DFT results

revPBE+D3 predicts that CrB-type ScSi (Cmcm, orthorhombic) has a cell volume per atom of 17 Å^3/atom.
BLYP gives orthorhombic WTe2 (remark: it relaxed far from the starting structure) a cell volume per atom of 56 Å^3/atom.
AM05 gives B1 LuN a cell volume per atom of 13 Å^3/atom. In experiments on it, the volume is 13.53 Å³/atom (diffraction).
vdW-DF2 gives SmRh2 (Fd-3m) a cell volume per atom of 20 Å^3/atom. Experiment gives it a volume of 17.61 Å³/atom (diffraction).
DFT (PBEsol) predicts that δ-Y2S3 (P21/m, monoclinic) has a cell volume per atom of 23 Å^3/atom. Experiment gives it a volume of 23.57 Å³/atom (293 K, diffraction).
revPBE predicts that RuO2 (Pa-3) has a cell volume per atom of 10 Å^3/atom. Measurements on RuO2 (P42/mnm) find a volume of 10.45 Å³/atom (diffraction).
HSE06 hybrid DFT gives phenacite-type Zn2GeO4 a cell volume per atom of 13 Å^3/atom. In experiments on it, the volume is 13.41 Å³/atom (diffraction).
rVV10 predicts that rock-salt PrAs has a cell volume per atom of 29 Å^3/atom. In experiments on PrAs (Fm-3m), the volume is 26.96 Å³/atom (diffraction).
BLYP gives calcite-type GaBO3 (R-3c) a cell volume per atom of 9 Å^3/atom. When it is measured, the volume is 8.53 Å³/atom (100 K, diffraction).
revTPSS gives rhombohedral CsGeBr3 (R3m, rhombohedral) a cell volume per atom of 37 Å^3/atom.
rev-vdW-DF2 gives Ni2TaAl (Fm-3m, cubic) a cell volume per atom of 13 Å^3/atom.
r2SCANh predicts that CsCl-type RuGa has a cell volume per atom of 13 Å^3/atom. As measured, RuGa (Pm-3m) has a volume of 13.64 Å³/atom (diffraction).